Computed values

formula; symmetry; system; method; remark; result; observed
Ti3Nb2CN4; R-3m; -; r2SCAN meta-GGA; -; "logarithmic average phonon frequency ω_log in r2SCAN 25.0 meV; clean-limit London penetration depth 43 nm; clean-limit coherence length (r2SCAN) 20 nm; r2SCAN superconducting gap anisotropy on the Fermi surface 31 %; r2SCAN product λ⟨ω²⟩ of EPC constant and mean square phonon frequency 1246 meV²"; -
In2TiS5; No. 2; (001) surface; r2SCAN+rVV10; -; ionization potential 6.5 eV; -
BiPtO; No. 129; (101) surface; r2SCAN meta-GGA; -; WF 4.4 eV; -
PdO2; No. 205; (100) surface; r2SCAN+rVV10; -; surface formation energy 1.9 J/m²; -
MgSiTeO6; No. 102; -; r2SCAN meta-GGA; -; net spin moment 0.0 Bohr magnetons per atom; -
Sc4RuGa3; P4/mmm; -; r2SCAN meta-GGA; -; "plasma energy ħω_p (r2SCAN) 3.37 eV; ρ(300 K) for 8 nm × 8 nm wire from r2SCAN 39.8 μΩ cm; ρph(77 K) from Ziman's formula with r2SCAN 3.27 μΩ cm; Drude mean free time of electrons at 300 K from the r2SCAN functional 19.9 fs; phonon-limited temperature coefficient of resistivity α (r2SCAN, 300 K) 0.368 % per K; resistivity anisotropy ρ_max/ρ_min 1.22"; -
Ag2HgSiTe4; No. 7; -; derived from AMSET without the carriers' screening of phonons (r2SCAN's bands fitted to HSE06's, with spin-orbit coupling), and from the phonons' Boltzmann equation (r2SCAN); -; maximum p-type thermoelectric figure of merit at 600 K (κL scaled from 300 K) 1.08; -
YBiO3; No. 129; -; DD-r2SCANH with spin-orbit coupling; -; theoretical bandgap 1.7 eV; YBiO3 (defective fluorite-type cubic, Fm-3m): smallest direct gap = 3.6 eV (film, spectroscopic ellipsometry and optical transmission)
GeNbSbO6; No. 143; -; r2SCAN+rVV10; -; "ρ 5.46 g cm⁻³; signed distance to the hull of all other phases (positive above) 135 meV/atom; E_coh 5.48 eV atom⁻¹"; -
Rb2BaCu; No. 164; -; r2SCAN meta-GGA; -; bulk elastic modulus 7 GPa; -
Cd2GaAsS2; Pmn21; -; HSE06 hybrid DFT; -; "theoretical minimum vertical gap between the valence and conduction bands 1.20 eV; theoretical fundamental gap including spin–orbit effects 1.16 eV"; -
Tl2O; P-3m1; -; HSE06+D3; -; "highest zone-centre vibrational wavenumber from HSE06, excluding the LO shift 298 cm-1; HSE06 IR intensity ratio I_max/ΣI 52 %; band strength A of the most intense infrared absorption with the HSE06 hybrid functional 1158 km/mol per formula unit; ΣI_IR/V (all modes, HSE06) 33.58 km/mol per Å³"; -
Zr4Ni4GaGe2As; No. 121; -; Meep, on r2SCAN with the gap of HSE06; -; "wire-grid polarizer extinction ratio at 365 nm 50.9 dB; 365 nm transmittance as a wire-grid polarizer 58 %"; -
Ag2Ni3Mn3FePt(AsO4)2(PO4)4; No. 1; -; r2SCAN+U; -; formation energy from the elements -1.8 eV atom⁻¹; -
Mg4NiO5; No. 194; -; Slack's formula on r2SCAN+U's elastic constants; -; phonon thermal conductivity at T = 300 K (Slack model) 16.3 W/(m K); -
LuSc2N2; No. 164; -; r2SCAN+D4; -; "ρ 6.57 g cm⁻³; signed distance to the hull of all other phases (positive above) 71 meV/atom; total density of states (TDOS) at EF 0.30 per eV per atom"; -
Ni5Al6O14; C2/m; -; Boltzmann equation in r2SCAN; without scattering by spins; "highest-to-lowest directional ratio of lattice thermal conductivity κl at 300 K obtained by solving the BTE with r2SCAN force constants 2.22; worst-direction phonon thermal conductivity kph at 300 K (Boltzmann transport, r2SCAN) 9.46 W/(m K); average κL (r2SCAN, 300 K) 14.8 W/(m K)"; -
CuSi2P3; No. 36; (310) surface; r2SCAN meta-GGA; -; surface formation energy 1.0 J/m²; -
RbK3Mg2Sb2; No. 99; -; r2SCAN meta-GGA; -; formation energy from the elements -0.5 eV atom⁻¹; -
Ge2As2S7; No. 33; (100) surface; r2SCAN meta-GGA; -; surface formation energy 0.2 J/m²; -
MgFeRhO4; No. 74; (110) surface; r2SCAN+U; -; ionization potential 4.6 eV; -
Cs2Hg3Sb; No. 69; -; r2SCAN meta-GGA; -; "ρ 6.72 g cm⁻³; signed distance to the hull of all other phases (positive above) 32 meV/atom; E_coh 1.25 eV atom⁻¹; total density of states (TDOS) at EF 0.217 per eV per atom"; -
Ag3Pb2Si3P6; No. 217; -; r2SCAN+rVV10; -; formation energy from the elements -0.1 eV atom⁻¹; -
Cu2MgCr4S8; R-3m; -; r2SCAN meta-GGA; -; mean atomic volume 17 Å3/atom; -
LuBe2(BO3)2(OH); No. 5; -; r2SCAN+rVV10; -; formation energy from the elements -2.8 eV atom⁻¹; -
RbInAs4; No. 5; temperature: 600, bands: hse06, carriers: electrons, doping: 19; perturbation theory (r2SCAN); -; electronic contribution to the dielectric constant as entered in AMSET 8.1; -
Al7Sn2GeSiSb7; No. 156; -; r2SCAN+rVV10; -; "ρ 4.40 g cm⁻³; signed distance to the hull of all other phases (positive above) 48 meV/atom; E_coh 3.56 eV atom⁻¹"; -
TlLaS2; No. 166; -; r2SCAN meta-GGA; -; r2SCAN electronic dielectric constant 6.36; -
ordered ZnSe0.75S0.25; No. 215; -; r2SCANh, of the electrons alone, at long wavelengths; -; "birefringence 0.000; refractive index (RI) 2.411"; -
Ru3Ir; No. 194; -; r2SCAN meta-GGA; -; "shear modulus G 199 GPa; Young's modulus (Y) 503 GPa"; -
Bi3FeMo2O12; No. 15; -; r2SCAN+U; -; "ρ 7.11 g cm⁻³; signed distance to the hull of all other phases (positive above) -4 meV/atom"; Bi3FeMo2O12 (phase not stated): density = 7.16 g/cm³ (monoclinic, Fe and Mo ordered, powder X-ray diffraction)
KNaCaSiS4; P2; -; HSE06 hybrid DFT; -; theoretical bandgap 4.0 eV; -